ordered TlGaSe1.5Te0.5 (R3m) | HSE06+D3(BJ) | volume per atom 27.5 A^3/atom
NiP (Cmcm) | r2SCAN+SOC | volume per atom 12.1 A^3/atom; vs lab value: NiP (Pbca): volume = 12.72 Å³/atom (diffraction)
beta-YAl3 (R-3m) | DFT (LDA) | volume per atom 18.5 A^3/atom
VCr3B2 (Fmm2), -0.8% uniaxial strain along [001] | DFT-r2SCAN | volume per atom 9.5 A^3/atom